Simulation summary

r2SCAN+rVV10 gives In3AlBi4 (P-42m) a K0 of 32 GPa.
DFT-r2SCAN predicts that OsFeY (Pnma, no. 62) has a K0 of 130 GPa.
DFT-r2SCAN gives Li5BO4 (Pmmn) a K0 of 102 GPa.
r2SCAN+U gives Fe2PbTeO6 (Cmc21, no. 36) a K0 of 90 GPa.
DFT-r2SCAN gives GdAl22O34 (P-1) a K0 of 167 GPa.
DFT-r2SCAN gives gamma-Ge3N4 (Fd-3m) a K0 of 247 GPa. Measurements on it find a bulk modulus of 254 GPa (room-temperature compression curve).
DFT-r2SCAN predicts that CoNb2B2 (P4/mbm, no. 127) has a K0 of 255 GPa.
DFT-r2SCAN predicts that MnCoZn4Ge3Te9 (Cm, no. 8) has a K0 of 43 GPa.
r2SCAN+U predicts that tetragonal Cr2NiO4 has a K0 of 192 GPa. Experiment gives Cr2NiO4 (I41/amd) a bulk modulus of 183 GPa (powder, 300 K, synchrotron XRD in helium-loaded diamond-anvil cell).
r2SCAN+U gives OsFe2Mn2F15 (R-3c, no. 167) a K0 of 20 GPa.
DFT-r2SCAN predicts that GaCr8Ge3C4 (Pmm2, no. 25) has a K0 of 150 GPa.
r2SCAN+U gives MoMn2O6 (Aea2, no. 41) a K0 of 89 GPa.
r2SCAN+U predicts that Y2NiFeO6 (P21/c) has a K0 of 184 GPa.
DFT-r2SCAN gives Be4MoTi (P63/mmc, no. 194) a K0 of 163 GPa.
DFT-r2SCAN predicts that RuV2Ge6 (C222, no. 21) has a K0 of 155 GPa.
DFT-r2SCAN gives cubic perovskite FeSrO3 a K0 of 156 GPa. When it is measured, the bulk modulus is 146 GPa.
DFT-PBEsol predicts that Ni3Mn (P63/mmc, no. 194) has a K0 of 196 GPa.
DFT-r2SCAN predicts that Al3Co2FeMn (I4mm, no. 107) has a K0 of 140 GPa.
DFT-r2SCAN gives MoSi (P4/nmm, no. 129) a K0 of 234 GPa.
DFT-r2SCAN gives Cu2CoGeS4 (I-42m) a K0 of 84 GPa.
DFT-r2SCAN gives SnV2 (I4/mmm, no. 139) a K0 of 115 GPa.
DFT-r2SCAN predicts that NiCsO2 (I-42d, no. 122) has a K0 of 69 GPa.
DFT-r2SCAN gives Ba2CuNbO6 (I41/amd) a K0 of 150 GPa.
r2SCAN+U predicts that Cs2Fe2VO9P (C2/m, no. 12) has a K0 of 32 GPa.
r2SCAN+rVV10 gives VBi2CsO6 (P21/m, no. 11) a K0 of 36 GPa.
r2SCAN+U gives ErMnO3 (Pnma) a K0 of 181 GPa.
DFT-r2SCAN gives C14 Ni3Ta2Si a K0 of 240 GPa.
r2SCAN+U+rVV10 gives Fe4As2O9 (P321, no. 150) a K0 of 58 GPa.
DFT-r2SCAN predicts that Tb2Cu3Cr3Te6 (P-3m1) has a K0 of 53 GPa.
DFT-r2SCAN predicts that Li2BON (Pmmn) has a K0 of 92 GPa.
DFT-r2SCAN predicts that NiMoN2 (P63/mmc) has a K0 of 285 GPa.
DFT-r2SCAN predicts that Ga3Pd4Y (P63/mmc, no. 194) has a K0 of 133 GPa.